{"formula": "HfMgN2(110) surface", "sg": "I-42d", "case": "3.4 Å film", "xc": "optB88-vdW", "ionization energy [eV]": 3.87}
{"formula": "NaCuSe", "sg": "P4/nmm", "case": "(100) surface, 10.1 Å film", "xc": "DFT-PBE", "ionization energy [eV]": 3.52}
{"formula": "Y2ClF(11-20) surface", "sg": "R3m", "case": "5.5 Å film", "xc": "DFT (LDA)", "ionization energy [eV]": 2.41}
{"formula": "Al6P2As3Sb(010) surface", "sg": "Cm", "case": "18.2 Å film", "xc": "HSE06@PBE", "ionization energy [eV]": 5.48}
{"formula": "InGa3Se2S2", "sg": "Pm", "case": "sheet, 2 layers", "xc": "PBE+D3(BJ)", "ionization energy [eV]": 5.70}
{"formula": "Li5NCl2(11-20) surface", "sg": "R-3m", "case": "3.6 Å film", "xc": "hybrid DFT (HSE06)", "ionization energy [eV]": 3.76}
{"formula": "magnesium monoxide", "case": "(110) thin film, about 10 Å thick", "xc": "DFT (r2SCAN)", "ionization energy [eV]": 4.85}
{"formula": "zinc-blende gallium monophosphide(110) surface", "sg": "F-43m", "case": "3.8 Å film", "xc": "DFT (r2SCAN)", "ionization energy [eV]": 5.79, "lab value": "ionisation energy = 5.95 eV ((110) face)"}
{"formula": "wurtzite germanium carbide(10-10) surface", "case": "8.4 Å film, hydrogen-capped", "xc": "HSE06@PBE", "ionization energy [eV]": 4.97}
{"formula": "matlockite-type SrFBr(100) surface", "case": "4.2 Å film", "xc": "DFT-PBEsol", "ionization energy [eV]": 7.06}
{"formula": "zirconium titanate(110) surface", "sg": "C2/m", "case": "10.9 Å film", "xc": "DFT-PBEsol", "ionization energy [eV]": 7.25}
{"formula": "Rb2ClI(110) surface", "sg": "P4/mmm", "case": "8.8 Å film", "xc": "revPBE+D3(BJ)", "ionization energy [eV]": 4.75}
{"formula": "ZrO2", "case": "(010) film, about 10 Å thick, with Se for the outermost O", "xc": "DFT-PBE", "ionization energy [eV]": 6.43}
{"formula": "α-GeSe", "sg": "Pnma", "case": "sheet, 2 layers", "xc": "DFT (LDA)", "ionization energy [eV]": 4.78, "lab value": "GeSe (orthorhombic layered, Pnma): ionisation energy = 5.48 eV (XPS)"}
{"formula": "3R-moly disulfide", "sg": "R3m", "case": "free-standing 2D crystal, 3 layers", "xc": "DFT (LDA)", "remark": "doubtful", "ionization energy [eV]": 5.25, "lab value": "MoS2 (2H monolayer, P63/mmc): ionisation energy = 6.02 eV (monolayer, UPS)"}
{"formula": "Al2BAs3(11-20) surface", "sg": "P3m1", "case": "5.7 Å film", "xc": "DFT-PBEsol", "ionization energy [eV]": 4.58}
{"formula": "Sc2GaN3", "sg": "Immm", "case": "(010) surface, 8.9 Å film", "xc": "DFT (r2SCAN)", "ionization energy [eV]": 4.16}
{"formula": "1T-stannic sulfide", "case": "free-standing 2D crystal, 1 layer", "xc": "hybrid DFT (HSE06)", "ionization energy [eV]": 7.36, "lab value": "SnS2 (P-3m1): ionisation energy = 6.44 eV (single crystal, 300 K, slight surface contamination, possible band bending, XPS)"}
{"formula": "Ga4PAs3(010) surface", "sg": "Cm", "case": "6.0 Å film", "xc": "MS2", "ionization energy [eV]": 5.31}
{"formula": "silicon(IV) oxide(010) surface", "sg": "Cc", "case": "13.1 Å film", "xc": "HSE06@PBE", "ionization energy [eV]": 7.86, "lab value": "SiO2 (amorphous): ionisation energy = 9.4 eV"}
{"formula": "InAlO3", "sg": "Cc", "case": "(010) surface, 6.1 Å film", "xc": "RPBE", "ionization energy [eV]": 6.28}
{"formula": "MgCd2C3N6", "sg": "C2/m", "case": "(010) surface, 15.5 Å film", "xc": "DFT-PBEsol", "ionization energy [eV]": 4.95}
{"formula": "BiSb3Te6", "sg": "Pm", "case": "free-standing 2D crystal, 1 layer", "xc": "PBE+D3", "ionization energy [eV]": 5.02}
{"formula": "ilmenite-type MgSnO3", "sg": "R-3", "case": "(0001) surface, 14.1 Å film", "xc": "DFT-PBEsol", "ionization energy [eV]": 6.15}